Computed values

[HSE06@PBE] GaTlS2, nanosheet: calculated Eg^dir = 2.079 eV
[PBEsol] Sn2GePb (Pmm2, #25): N(E) within ~0.2 eV of EF = 0.172 states/eV per atom, mean Fermi speed = 6.172 10⁵ m/s
[r²SCAN] wurtzite CdSe (P63mc, #186): elastic stiffness constant C33 = 81.49 GPa, elastic stiffness constant C44 = 12.87 GPa, Poisson's ratio (Voigt–Reuss–Hill average) = 0.368, polycrystalline P-wave velocity = 3.598 km s⁻¹, speed of sound (shear waves, polycrystal) = 1.644 km s⁻¹, θD^el = 179.8 K [measured: C33 83.55 GPa (hexagonal, single crystal, 298 K), C44 13.15 GPa (single crystal, 298 K), Poisson's ratio 0.37, longitudinal speed of sound 3.63 km/s, transverse speed of sound 1.54 km/s (single crystal, 300 K, piezoelectrically active shear mode), Debye temperature 180 K]
[PET-MAD-S 1.6 (machine-learned potential)] NbSiC2 (P3m1, #156), +1.2% uniaxial deformation along [0001]: V/N = 12.3 A^3/atom
[MACE-MPA-0 (machine-learned potential)] NbYO4 (I-4m2, #119), biaxial ε∥ = +1.2%, (100) plane: elastic strain energy = 3.144 meV atom⁻¹, mean in-plane stress (negative in compression) = 2.662 GPa
[PET-OMat-S+D3(BJ) (machine-learned potential)] PbBr4 (P-43m, #215): V/N = 35.8 A^3/atom
[PBE] ZnPb2STe2 (P3m1, #156): V/N = 36.1 A^3/atom
[SevenNet-0 (machine-learned potential)] PbSnO2S (I4mm) (remark: without LO-TO splitting): top zone-centre optical mode = 510 cm^-1
[PET-OMAD-S (machine-learned potential)] ordered MgS0.5Te0.5 (P3m1, #156): lowest optical phonon frequency at Γ (imaginary shown as negative) = 54.73 cm^-1
[MACE-MPA-0 (machine-learned potential)] IrAl2 (P4/mmm): V/N = 17.0 A^3/atom
[SevenNet-0 (machine-learned potential)] Zr2SiN4 (Cc, #9): lowest optical phonon frequency at Γ (imaginary shown as negative) = 93.24 cm^-1
[PBEsol] 2H delafossite AlAuO2, +1% biaxial strain parallel to (0001), zero out-of-plane strain: elastic strain energy = 2.480 meV atom⁻¹, mean in-plane stress (negative in compression) = 3.968 GPa, hole effective mass (harmonic mean over directions) = 1.464 m0
[PBE] Cu2InScO4 (P-31m): D_calc = 5.350 g/cm^3, mean nearest-neighbour distance = 1.926 Å, lattice constant a = 5.713 Å, c-axis length = 11.56 Å
[LDA (VWN)] MnFe3 (P4/mmm), +3% biaxial strain in the (100) plane: N(E) within ~0.2 eV of EF = 1.125 states/eV per atom, mean Fermi speed = 2.448 10⁵ m/s, spin polarization around the Fermi energy = 37.59 %, highest spin magnetic moment among all atomic sites = 2.322 μ_B
[PBEsol] tetragonal perovskite TaRbO3 (P4mm, #99) (remark: doubtful): hole effective mass (harmonic mean over directions) = 1.438 m0
[MACE-MPA-0+D3(BJ) (machine-learned potential)] HgCd2BeTe4 (Pmm2, #25): V/N = 31.5 A^3/atom
[PBEsol] Al2AgNi (R-3m, #166): D_calc = 6.464 g/cm^3, mean nearest-neighbour distance = 2.547 Å, lattice constant a = 2.809 Å, c-axis length = 24.87 Å, mean distance between the aluminum site and the 12 closest atoms = 2.722 Å
[SCAN] SnO (F-43m): V/N = 19.9 A^3/atom [measured: SnO (P4/nmm): volume 17.48 Å³/atom (diffraction)]
[PBE] SrCaScReO6 (F-43m): calculated bandgap energy = 0.00 eV
[optB88-vdW] GeSb2S4 (R3m, #160): V/N = 24.3 A^3/atom
[PBE+U] AlVMnO4 (Imma, #74): magnetization M = 0.00 μB per atom
[PBE] ZrNiLi2O4 (C2/m, #12), -2.4% [010] uniaxial strain, lateral dimensions fixed: electron effective mass m* = 2.41 m0
[r²SCAN] cubic HfPbO3 (Pm-3m, #221): D_calc = 10.31 g/cm^3, mean nearest-neighbour distance = 2.230 Å, lattice constant a = 4.119 Å, smallest separation between any lead atom and another atom = 2.912 Å
[r²SCAN] ordered Sn0.5Si0.5O2 (P-421m, #113): calculated bandgap energy = 2.44 eV
[PBE] Cd2MgS2Se (P3m1, #156), at 2 gigapascals: V/N = 25.4 A^3/atom
[PBEsol] CrTaH (Amm2, #38): D_calc = 12.45 g/cm^3, mean nearest-neighbour distance = 1.867 Å, lattice constant a = 4.199 Å, unit-cell parameter b = 3.221 Å, c-axis length = 4.615 Å, mean distance between the chromium site and the 3 closest atoms = 1.716 Å
[PET-OMat-S (machine-learned potential)] ordered Sn0.5Ge0.5C3 (P-42m, #111): bulk modulus B = 217 GPa
[GFN1-xTB (tight binding)] ReW3S2Se6 (Pm, #6): bulk modulus B = 53 GPa
[WC] Hf2InLiO6 (R3, #146), -1% uniaxial deformation along [0001]: calculated bandgap energy = 3.78 eV
[LDA] Hf3Co3GeSi2 (P-6), on the lattice of Ti3Co3GeSi2: N(E) within ~0.2 eV of EF = 0.589 states/eV per atom
[PW91] SnCd7 (P4/mmm, #123) (remark: doubtful: it includes the strain energy of another functional's geometry): formation energy per atom = 0.04 eV per atom
[MACE-MPA-0 (machine-learned potential)] NbCoLa2S6 (P4/mmm, #123): lowest optical phonon frequency at Γ (imaginary shown as negative) = -164.2 cm^-1